With GAM, we obtain for trigonal Co2Si3 (P-3m1, No. 164) a volume per atom of 11.3 A^3/atom. With DFT-r2SCAN, we obtain for orthorhombic Ca3Y (Cmmm, No. 65) (at 4 GPa) a volume per atom of 34.2 A^3/atom. With PET-MAD-S 1.6 (machine-learned potential), we obtain for tetragonal BaZnCd6 (P4/mmm, No. 123) (+2% biaxial strain in the (110) plane) a volume per atom of 26.0 A^3/atom. With PET-OMat-S (machine-learned potential), we obtain for L12 PtNi3 (Pm-3m) a volume per atom of 12.1 A^3/atom. Calculations on orthorhombic Ta2AgCo3Ni2 (Cmmm, No. 65) with DFT-r2SCAN yield a volume per atom of 12.6 A^3/atom. Calculations on monoclinic WZrSiGe3 (C2, No. 5) with DFT-PBEsol yield a volume per atom of 15.8 A^3/atom. With DFT-HSE06, we obtain for rhombohedral Cr6AgSe8 (R-3, No. 148) a volume per atom of 18.3 A^3/atom. Calculations on tetragonal LaIrAl6 (P4/mmm, No. 123) with SevenNet-0 (machine-learned potential) yield a volume per atom of 19.6 A^3/atom. With vdW-DF-cx, we obtain for monoclinic BaAs2F8 (C2/m, No. 12) a volume per atom of 15.1 A^3/atom. Calculations on In4AlPAs4 (Cm) (-1% biaxial strain in the (001) plane) with DFT-PBEsol yield a volume per atom of 26.1 A^3/atom. Calculations on tetragonal Sc2VAsO8 (I-4, No. 82) with AM05 yield a volume per atom of 10.4 A^3/atom. Calculations on orthorhombic Rb2SiSb2 (Ibam, No. 72) with SOGGA yield a volume per atom of 37.8 A^3/atom. Calculations on Mo2GaC MAX phase (P63/mmc) (+0.75% uniaxial strain along [11-20]) with DFT-r2SCAN yield a volume per atom of 13.3 A^3/atom. Calculations on NbCu6Al5 (Cmmm) with DFT-PBEsol (remark: doubtful: it relaxed to a cell whose proportions differ from the given one's by over 8%) yield a volume per atom of 13.3 A^3/atom. With PET-MAD-S 1.6 (machine-learned potential), we obtain for ZrTi3B2 (P-1) (+1.5% biaxial strain in the (100) plane) a volume per atom of 14.5 A^3/atom. Calculations on rhombohedral In4Al3Sb7 (R3m, No. 160) (+1.5% biaxial strain in the (0001) plane) with DFT-PBEsol yield a volume per atom of 33.0 A^3/atom. With N12, we obtain for trigonal Hg5CdS3Se3 (P3m1, No. 156) a volume per atom of 27.5 A^3/atom. Calculations on tetragonal Lu2Ni8ZnAu (P-4m2, No. 115) with N12 yield a volume per atom of 13.2 A^3/atom. Calculations on rhombohedral CsCrTe2 (R3m, No. 160) (at 1.5 GPa) with DFT (LDA) yield a volume per atom of 28.7 A^3/atom. Experimentally, TiAu (Pm-3m) at ambient pressure has a volume of 17.23 Å³/atom (diffraction). Calculations on B2 TiAu (Pm-3m) (at 7.5 GPa) with DFT-r2SCAN yield a volume per atom of 16.5 A^3/atom. With DFT-PBEsol, we obtain for orthorhombic Nb4CN3 (Cmmm, No. 65) a volume per atom of 10.6 A^3/atom. Calculations on tetragonal WAl4 (I4/m, No. 87) with DFT-PBEsol yield a volume per atom of 15.1 A^3/atom. Experiment gives unstrained MgZn2 (P63/mmc) a volume of 16.23 Å³/atom (diffraction). With PET-OMAD-S (machine-learned potential), we obtain for monoclinic MgZn2 (C2/c, No. 15) (+1.5% biaxial strain in the (001) plane) a volume per atom of 16.3 A^3/atom. With DFT-PBEsol, we obtain for rhombohedral Pb4SnS2Se3 (R-3m, No. 166) (+1% biaxial strain in the (0001) plane) a volume per atom of 27.1 A^3/atom.